Computed values

| compound | space group | system | method | average volume per atom [Å^3/atom] | experiment |
|---|---|---|---|---|---|
| ZrGa3 | I4/mmm | - | PET-MAD-S 1.6 (machine-learned potential) | 17 | volume 17.21 Å³/atom (diffraction) |
| YAl2 | Fd-3m | - | r²SCAN | 20 | - |
| 1T-rhodium ditelluride | P-3m1 | - | GGA-PBEsol | 23 | RhTe2 (Pa-3): volume 22.27 Å³/atom (diffraction) |
| C3 Ge5 | P3m1 | at a pressure of 8 GPa | DFT-LDA | 14 | - |
| N1 Nb1 Ta1 | P4/nmm | - | GGA-PBE | 13 | - |
| Hg1 Mg1 Se1 Te1 | Pmm2 | - | SCAN | 31 | - |
| cobalt distannide (CoSn2) | I4/mcm | (001)-plane biaxial strain: +3% | GGA-PBEsol | 19 | unstrained CoSn2 (I4/mcm): volume 18.42 Å³/atom (diffraction) |
| sodium disilicate (Na2Si2O5) | P4/mmm | - | GGA-PBE | 10 | Na2Si2O5 (P21/c): volume 13.64 Å³/atom (diffraction) |